DFT results

## AlAu2Mn(110) surface (space group Fm-3m, no. 225), film 9.0 angstroms in thickness
DFT (PBE) results
electron work function: 4.62 eV

## TaZrHfSe6 (space group Cm, no. 8), 2D form, 1 ML
optB88-vdW results
electron work function: 5.12 eV

## CoMnVTi(110) surface (space group P4mm, no. 99), film 8.3 angstroms in thickness
DFT (PBE) results
electron work function: 4.45 eV

## WC-type NbN (space group P-6m2), (11-20) surface, 5.8 Å film
rev-vdW-DF2 results
electron work function: 4.23 eV
expt.: NbN (phase not stated): work function = 3.92 eV

## Nb (columbium) (space group Im-3m, no. 229), (110) facet, film 18.7 angstroms in thickness
DFT (PBE) results
electron work function: 4.50 eV
expt.: work function = 4.33 eV ((110) face, photoelectric)

## Ta2AsP(11-20) surface (space group P-6m2, no. 187), film 5.0 angstroms in thickness
r2SCAN+SOC results
electron work function: 4.49 eV

## rock-salt SnP (space group Fm-3m), (001) surface, 5.6 Å film
revPBE results
electron work function: 4.46 eV

## yttrium hypocarbide electride(11-20) surface, film 3.6 angstroms in thickness
r2SCAN meta-GGA results
remark: doubtful
electron work function: 2.67 eV
expt.: Y2C (R-3m): work function = 2.9 eV (polycrystal, photoelectron spectroscopy)

## WNi (space group P4/mmm), (110) surface, 9.4 Å film
DFT (PBEsol) results
electron work function: 4.48 eV

## Hf3C2N (space group Immm), (001) surface, 4.8 Å film
DFT (PBEsol) results
electron work function: 3.81 eV

## rock-salt titanium(IV) carbide(001) surface, film 8.7 angstroms in thickness
DFT-LDA results
electron work function: 4.86 eV
expt.: work function = 3.8 eV ((001) face, experiment quoted from Oshima et al.)

## Al4ZnPt, (100) thin film, with a thickness of about 9 Å
DFT-LDA results
electron work function: 4.26 eV

## hexagonal graphite (carbon), 2D form, 1 ML
HSE06 hybrid DFT results
remark: doubtful
electron work function: 4.30 eV
expt.: C (graphene, P63/mmc): work function = 4.34 eV (monolayer, film)

## Au3Pt(010) surface (space group C2/m, no. 12), film 7.1 angstroms in thickness
DFT (PBEsol) results
electron work function: 5.16 eV

## YB2C2(101) surface (space group P4/mbm, no. 127), film 10.2 angstroms in thickness
DFT (PBEsol) results
electron work function: 3.52 eV

## Fe2PBr (space group P4mm, no. 99), 2D form, 4-layer
DFT-LDA results
remark: doubtful
electron work function: 4.25 eV

## FePd (iron palladium) (space group P-6m2, no. 187), (11-20) facet, film 8.2 angstroms in thickness
DFT (PBE) results
electron work function: 4.42 eV

## SnGeSe2 (space group Pmc21, no. 26), 2D form, 5-layer
DFT-LDA results
remark: doubtful
electron work function: 5.13 eV

## Al3PtIr(11-20) surface (space group P3m1, no. 156), film 8.4 angstroms in thickness
DFT-LDA results
electron work function: 5.00 eV

## Ru (elemental ruthenium) (space group Fm-3m, no. 225), (311) facet, film 11.5 angstroms in thickness
optB88-vdW results
electron work function: 4.77 eV
expt.: Ru (hexagonal close packed, P63/mmc): work function = 4.71 eV

## MoN (molybdenum mononitride), (11-20) thin film, ~7 Å thick, outermost Mo replaced by Nb
r2SCAN meta-GGA results
electron work function: 4.13 eV

## trigonal Te (space group P3121), (10-11) surface, 8.4 Å film
revPBE results
electron work function: 5.12 eV
expt.: Te (A8, P3121): work function = 4.76 eV (photoelectric)

## TiSi (titanium monosilicide) (space group Cmmm, no. 65), (010) facet, film 6.3 angstroms in thickness
DFT (PBE) results
electron work function: 3.56 eV

## Al2PtCo(110) surface (space group P4/mmm, no. 123), film 4.2 angstroms in thickness
DFT (PBE) results
electron work function: 4.91 eV

## CdO (cadmium monoxide) (space group Fm-3m, no. 225), (001) facet, film 9.6 angstroms in thickness
optB86b-vdW results
electron work function: 5.19 eV

## TaBiS2Se2 (space group Cm, no. 8), 2D form, 2-layer
DFT-LDA results
electron work function: 5.78 eV

## WTaS4 (space group Pmma, no. 51), 2D form, 1 ML
optB88-vdW results
electron work function: 6.04 eV

## L12 Ag3Mg(111) surface (space group Pm-3m, no. 221), film 4.7 angstroms in thickness
r2SCAN+D4 results
remark: doubtful
electron work function: 4.07 eV

## hexagonal close-packed strontium(10-10) surface, film 14.5 angstroms in thickness
r2SCAN meta-GGA results
electron work function: 2.55 eV
expt.: Sr (Fm-3m): work function = 2.7 eV (photoelectric, photocathode table)

## Fe2SSe, 2D form
r2SCAN meta-GGA results
remark: doubtful
electron work function: 4.93 eV

## IrTe2 (space group Pa-3), (001) surface, 6.5 Å film
vdW-DF-cx results
electron work function: 4.65 eV
expt.: IrTe2 (P-3m1): work function = 5.3 eV (single crystal, (001) face, 298 K, photoemission secondary-electron edge)

## Fe2Ni3, (100) film, about 7 Å thick ({211} on the underlying cubic axes)
DFT (PBE) results
electron work function: 4.51 eV